| crystal | space group | system | method | remark | result | expt. |
|---|---|---|---|---|---|---|
| FeTaTe2 | #156 | parallel magnetic moments | rVV10 | - | volume 25 Å³/atom | - |
| HgF | #186 | - | HSE12 | - | theoretical VBM–CBM gap 0.0 eV | - |
| ScB3N4 | #8 | - | PET-OMat-S (machine-learned potential) | - | volume 9 Å³/atom | - |
| B2 RuV | #221 | at a pressure of 16 GPa | BLYP | - | DOS within ~0.2 eV of E_F 1.739 states/eV per atom; Fermi velocity averaged over the Fermi surface 3.009 10⁵ m/s | - |
| Gd2Co2B3C | P1 | - | PBEsol | - | longest Gd bond length in the first coordination shell 3.115 angstrom | - |
| Lu3Y2LaO9 | #8 | - | HSE06 | - | volume 14 Å³/atom | - |
| Zn12Mo | #204 | - | PBEsol | without LO-TO splitting | highest optical phonon frequency at Γ 232 cm-1 | - |
| beta-TeO2 | Pbca | +1.6% uniaxial strain along [001], other dimensions held | r²SCAN+D3(BJ) | - | CBM effective mass 0.53 m_0 | - |
| AgNb5 | #65 | under uniaxial strain of -0.8% in the [001] direction | TASK | - | theoretical VBM–CBM gap 0.0 eV | - |
| MgBe2Zn2S5 | R3m | R3m order with 30% unlike pairs | r2SCAN | - | volume 18 Å³/atom | - |
| WTa11 | #65 | ε_biax = +4.5% in the (001) plane | PBEsol | - | volume 18 Å³/atom | - |
| CO2-I | - | - | r²SCAN+D3(BJ) | without LO-TO splitting | highest optical phonon frequency at Γ 2395 cm-1 | CO2 (alpha-CO2 (cubic), Pa-3): highest zone-centre phonon = 2344 cm⁻¹ (film, 65 K, infrared transmission spectroscopy) |
| MgSbAlTe4 | #82 | - | r2SCAN | - | formation energy -0.4 eV per atom | - |
| Sr2GeS4 | #11 | - | r2SCAN | - | volume 25 Å³/atom | - |
| Mg2SiO4 | #164 | under uniaxial strain of -2.25% in the [1-100] direction | PBEsol | - | theoretical direct band gap 4.727 eV | unstrained Mg2SiO4 (forsterite, Pnma): optical gap = 7.5 eV (single crystal, onset of absorption, possibly excitonic, band gap may be higher, optical transmission) |
| PtRb2C6N6 | #162 | - | AM05 | doubtful: it includes the strain energy of another functional's geometry | formation energy 0.1 eV per atom | - |
| WO3 | P4/nmm | +2.25% shear strain between [001] and [100] | HSE06 | - | theoretical direct band gap 1.730 eV; E(ε) − E(0) 1.394 meV per atom; shearing stress 1.415 GPa | unstrained WO3 (P21/c): smallest direct gap = 3.5 eV (direct optical gap, photoelectrochemical) |
| hexagonal WC | P-6m2 | - | BEEF-vdW | - | volume 11 Å³/atom | volume = 10.38 Å³/atom (300 K, diffraction) |
| Cu2InLaTe4 | #10 | - | r2SCAN | - | formation energy -0.7 eV per atom | - |
| CrK2Se2 | #72 | - | r²SCAN+rVV10 | not the ground state; doubtful: it includes the strain energy of another functional's geometry | formation energy -1.1 eV per atom | - |
| RuNb2 | #164 | - | HSE06 | - | theoretical VBM–CBM gap 0.0 eV | - |
| Ga5InP2As4 | #6 | ε_biax = +1.2% in the (001) plane | r2SCAN | - | volume 23 Å³/atom | - |
| Ni2Se3 | #166 | - | LDA | doubtful: it includes the strain energy of another functional's geometry | formation energy -0.3 eV per atom | - |
| dolomite MgCaC2O6 | - | - | MS1 | - | CBM effective mass 2.15 m_0 | - |
| K2Na4I5Cl | #12 | +1.2% shear, axes [010] and [001] | HSE06 | - | CBM effective mass 0.32 m_0 | - |
| ScHf2Fe9 | R-3m | - | MACE-MPA-0 (machine-learned potential) | - | formation energy -0.2 eV per atom | - |
| C4H5N3O5 | #2 | at a pressure of 1 GPa | rVV10 | - | volume 9 Å³/atom | C4H5N3O5 (P-1) at ambient pressure: volume = 9.84 Å³/atom (170 K, diffraction) |
| Ag2CdSiTe4 | Ama2 | - | r2SCAN | - | volume 32 Å³/atom | - |
| Rb4Te3Se | #6 | ε_biax = -1.5% in the (001) plane | GLLB-SC | - | hole effective mass (harmonic mean over directions) 0.788 m_0 | - |
| TaCsN2O8 | #12 | - | SevenNet-l3i5+D3(BJ) (machine-learned potential) | - | isotropic shear modulus μ (Hill approximation) 31.73 GPa; VRH Young's modulus 78.60 GPa; ν_H 0.239; longitudinal acoustic velocity (polycrystalline average) 4.509 km s⁻¹; isotropic aggregate V_S 2.641 km s⁻¹; Debye characteristic temperature from elastic data 359.2 K | - |
| Be2Hg2MgTe5 | #119 | - | PBEsol | - | Debye characteristic temperature from elastic data 186.2 K | - |
| VMnCoPd | Pmmm | - | LDA | doubtful | DOS within ~0.2 eV of E_F 0.801 states/eV per atom; Fermi velocity averaged over the Fermi surface 3.426 10⁵ m/s; spin polarization ratio near the Fermi energy 1.41 %; isotropic shear modulus μ (Hill approximation) 139.4 GPa; VRH Young's modulus 350.9 GPa; maximum spin magnetic moment on a single atom 1.667 μB | - |